[DFT-r2SCAN] YbMnSb2 (space group P4/nmm, No. 129): max. atomic spin moment ms = 4.045 μ_B [measured: YbMnSb2 (orthorhombic Pnma): ordered moment 3.17 μB (single crystal, for Mn, single-crystal neutron diffraction)]
[SOGGA] CuMnSeTe (space group Cm, No. 8): electronic DOS in a window of about ±0.4 eV centered on the Fermi energy = 0.518 states/eV per atom, max. atomic spin moment ms = 3.874 μ_B
[rVV10] Na2ZrCl6 (space group R-3), sheet, 3 layers: harmonic mean of the directional hole effective masses = 7.104 m0
[DFT-r2SCAN] Mg4PdBi (space group C2/c, No. 15), neutral missing Bi atom (v(Bi)), simulation box of 24 atoms: average outward relaxation of the first-neighbor shell around the defect = -0.045 Å, displacement d_max of the most displaced host atom = 0.367 Å
[DFT-PBEsol] EuB6 (space group Pm-3m, No. 221): length of lattice vector a = 4.126 Å [measured: a = 4.178 Å (cubic, CsCl type)]
[DFT-HSE06] Au6Cu (space group P4/mmm, No. 123), neutral missing Au atom (v(Au)) (8-fold site), simulation box of 28 atoms: electronic DOS in a window of about ±0.4 eV centered on the Fermi energy = 0.227 states/eV per atom
[DFT-r2SCAN] Mg2Cd3S3Se2(11-20) surface (space group R3m, No. 160), d_slab = 4.1 Å: valence band maximum below the vacuum level = 6.30 eV
[DFT-r2SCAN] Rh4InSe8 (space group I-4m2, No. 119), S-for-Se substitution (S(Se)) (4-fold site), sublattice concentration 1/16: substitution energy E_sub = -0.17 eV
[DFT-r2SCAN] Mg2Pb3S3Se2 (space group R3m, No. 160): CBM effective mass = 0.31 m0
[DFT-HSE06] CsRb4Br5 (space group Immm): theoretical largest eigenvalue gap in the neighborhood of the Fermi level = 5.438 eV, theoretical gap between the highest occupied and lowest unoccupied levels = 5.438 eV
[DFT-r2SCAN] Ca4Ag3Bi (space group R-3m, No. 166): V/N = 26.8 A^3/atom
[BEEF-vdW] HfZr5N5 (space group C2/m), (100) surface, 9.6 Å film (remark: doubtful: it includes the strain energy of another functional's geometry): surface energy γ = 2.74 J/m2
[DD-RSH-CAM] LiSrCuF6 (space group P312, No. 149): theoretical gap between the highest occupied and lowest unoccupied levels = 9.537 eV, max. atomic spin moment ms = 1.619 μ_B
[DFT-HSE06] Sr2AuCu3Sn4 (space group P-4m2), neutral Sr vacancy, 30-atom cell: electronic DOS in a window of about ±0.4 eV centered on the Fermi energy = 0.373 states/eV per atom
[DFT-r2SCAN] Pd13Te3 (space group Fd-3m, No. 227), Cu-for-Pd substitution (Cu(Pd)) (next to 1 Te), sublattice concentration 1/26: substitution energy E_sub = 0.33 eV
[SCAN+rVV10] Li3LaNb4O12 (space group Im-3, No. 204): electronic DOS in a window of about ±0.4 eV centered on the Fermi energy = 0.195 states/eV per atom